Ni$_{7}$PdIn$_{4}$ [P-6m2] by MACE-MPA-0 (machine-learned potential) => volume per atom 14.6 Å³/atom
Sc4Pd4Cu4Ga2AlIn [I-42m] by DFT-r2SCAN => volume per atom 15.8 Å³/atom
BaScGeF [P4/nmm] by DFT-PBEsol => volume per atom 24.6 Å³/atom
Nb$_{3}$TiN$_{3}$ [Immm] by DFT-r2SCAN => volume per atom 11.6 Å³/atom
TiCoNi$_{2}$Ge$_{2}$ [P4mm] by DFT-r2SCAN (remark: doubtful) => volume per atom 13.3 Å³/atom
Ti4NbN5 [I4/mmm] by DFT-r2SCAN => volume per atom 9.8 Å³/atom
NbSn4 [I-42m] by DFT-r2SCAN => volume per atom 25.2 Å³/atom
CrVCo4Al2 [R-3m] by PET-OMat-S (machine-learned potential) => volume per atom 11.7 Å³/atom
Ag2HgBr2I2 [P1] by DFT-r2SCAN => volume per atom 35.1 Å³/atom
Y$_{4}$CoNi$_{3}$Ga$_{8}$ [Cm] by DFT-HSE06 => volume per atom 17.2 Å³/atom
NiAl [R-3m] by LAK => volume per atom 12.6 Å³/atom; vs experiment: NiAl (Pm-3m): volume 11.96 Å³/atom (diffraction)
SnGePb$_{4}$ [Cm] by DFT-PBEsol => volume per atom 36.7 Å³/atom
Rb$_{2}$SiH$_{6}$ [Fm-3m] by PET-OMAD-S (machine-learned potential) => volume per atom 14.2 Å³/atom
MoWCu2Rh2 [Imm2] by r²SCAN+SOC => volume per atom 13.7 Å³/atom
C12H4Cl4S4 [P21/c] by rVV10 => volume per atom 14.5 Å³/atom; vs experiment: volume 14.94 Å³/atom (123 K, diffraction)
Au$_{2}$InPd$_{7}$Sn$_{2}$ [Cm] by DFT-PBEsol => volume per atom 16.3 Å³/atom
Ge$_{2}$Si$_{3}$C$_{2}$ [R3m], at 3 GPa by PET-OMat-S (machine-learned potential) => volume per atom 14.8 Å³/atom
NiPbBr$_{6}$ [R-3] by optB88-vdW => volume per atom 28.8 Å³/atom
Mo$_{3}$Co$_{3}$Ag$_{2}$ [Pmm2] by DFT-HSE06 (remark: doubtful) => volume per atom 15.0 Å³/atom
Ag$_{8}$In$_{3}$Sn [R3m], ε_[0001] = +2%, uniaxial by DFT-HSE06 => volume per atom 20.7 Å³/atom
C4H12AgN2O6 [C2/c] by HSE06+D3(BJ) => volume per atom 8.5 Å³/atom
In$_{3}$Al$_{3}$P$_{2}$As$_{4}$ [P3m1] by DFT-r2SCAN => volume per atom 24.7 Å³/atom
LaSb [P6$_{3}$/mmc] by DFT-PBEsol => volume per atom 41.7 Å³/atom; vs experiment: LaSb (Fm-3m): volume 34.17 Å³/atom (diffraction)
Cu$_{3}$GeTe$_{4}$ [I-42m] by DFT-r2SCAN => volume per atom 26.2 Å³/atom